Calculated properties

* Zr$_{2}$PdNi$_{3}$Al$_{2}$ (No. 156): DFT-r2SCAN room-temperature resistivity 27.3 μΩ cm
* Y$_{2}$Ir$_{2}$Li (No. 71): DFT-PBEsol room-temperature resistivity 17.1 μΩ cm
* LaRhSiN (P4/nmm): DFT-r2SCAN room-temperature resistivity 39.5 μΩ cm
* Hf2CCd (R3m), on the lattice of Hf2CSn: DFT-PBEsol room-temperature resistivity 38.5 μΩ cm
* RuB2 (Pmmn), +1% biaxial strain in the (010) plane: DFT-r2SCAN room-temperature resistivity 31.2 μΩ cm; vs experiment: unstrained RuB2 (orthorhombic layered, puckered boron honeycomb, Pmmn): resistivity 22.5 μΩ cm (315 K, electrical transport)
* α-W, uniaxially strained by +2.25% along [110]: DFT-r2SCAN room-temperature resistivity 5.3 μΩ cm; vs experiment: unstrained W (Im-3m): resistivity 5.65 μΩ cm (bulk)
* SrAl$_{2}$SiSn (No. 156): DFT-r2SCAN (remark: doubtful) room-temperature resistivity 89.8 μΩ cm
* MoW$_{2}$ (No. 67), in the unit cell of TaW$_{2}$: DFT-PBEsol room-temperature resistivity 7.1 μΩ cm
* SrAuCuGe$_{2}$ (No. 119): DFT-r2SCAN room-temperature resistivity 17.3 μΩ cm
* ZrNbW$_{4}$ (No. 216): DFT-PBEsol room-temperature resistivity 15.3 μΩ cm
* Hf$_{2}$WRu (No. 123): DFT-r2SCAN room-temperature resistivity 11.6 μΩ cm
* PtCuAl$_{2}$ (No. 119): DFT-r2SCAN room-temperature resistivity 8.5 μΩ cm
* TaHfW$_{4}$Mo$_{2}$ (No. 115): DFT-PBEsol room-temperature resistivity 5.0 μΩ cm
* Ge$_{3}$C (No. 156): DFT-r2SCAN room-temperature resistivity 54.6 μΩ cm
* HfNbN$_{2}$ (No. 187), (3+3) SL: DFT-PBEsol room-temperature resistivity 45.9 μΩ cm
* LaMgZn$_{2}$Al$_{2}$ (No. 164): DFT-r2SCAN room-temperature resistivity 31.1 μΩ cm
* TiTa$_{2}$Nb$_{3}$N$_{6}$ (No. 156): DFT-r2SCAN room-temperature resistivity 52.9 μΩ cm
* Ti$_{4}$GePN$_{2}$ (No. 187), in the unit cell of V$_{4}$GePN$_{2}$: DFT-PBEsol room-temperature resistivity 15.8 μΩ cm
* TiNbB$_{4}$ (No. 47), (1+1) SL: DFT-r2SCAN room-temperature resistivity 6.1 μΩ cm
* face-centered cubic Au, uniaxially strained by +1% along [110]: DFT-PBEsol room-temperature resistivity 2.4 μΩ cm; vs experiment: unstrained Au (Fm-3m): resistivity 2.4 μΩ cm (bulk value)
* CaCdSi (P4/nmm), on the lattice of CaMgSi: DFT-PBEsol room-temperature resistivity 52.7 μΩ cm
* Y$_{2}$AlSi$_{3}$ (No. 44): DFT-r2SCAN room-temperature resistivity 29.2 μΩ cm
* C54 TiSi$_{2}$, +2.4% strain along the [001] axis, no transverse cell relaxation: DFT-r2SCAN room-temperature resistivity 12.2 μΩ cm; vs experiment: unstrained TiSi2 (Fddd): resistivity 15 μΩ cm (bulk)
* CrB-type CaSi, uniaxially strained by -3% along [100]: DFT-r2SCAN room-temperature resistivity 28.7 μΩ cm; vs experiment: unstrained CaSi (Cmcm): resistivity 282 μΩ cm (polycrystal, 273 K)